Computed values

Hg3SiS2F6 (space group P-3m1)
functional: r2SCAN+rVV10
E_form: -1.99 eV per atom

MnSb2Se4 (space group C2/m)
functional: HSE06
calculated smallest direct band-gap energy Eg,dir: 1.60 eV
calculated band gap with SOC: 1.25 eV
experiment: band gap 0.31 eV (powder, infrared diffuse reflectance)

TiAsTe (space group Immm)
functional: r2SCAN+rVV10, from the Fermi surface
average plasma frequency ωp: 1.57 eV

Ta2Re (space group I4/mmm)
functional: r2SCAN
E_form: -0.41 eV per atom

BaSrZn (space group P4/nmm)
functional: r2SCAN+rVV10
rigidity modulus: 11 GPa
E: 28 GPa

UMoC2 (space group Pnma)
functional: r2SCAN, at 300 K with vibrations
vibrationally corrected r²SCAN volume at room temperature: 12.78 A^3/atom
experiment: volume 12.54 Å³/atom (diffraction)

AlGe2Sb (space group I-42d)
functional: r2SCAN+rVV10
rigidity modulus: 38 GPa
E: 94 GPa

Zn3WN4 (space group Pmn21), (010) surface
functional: r2SCAN+rVV10
surface energy per unit area: 1.20 J m-2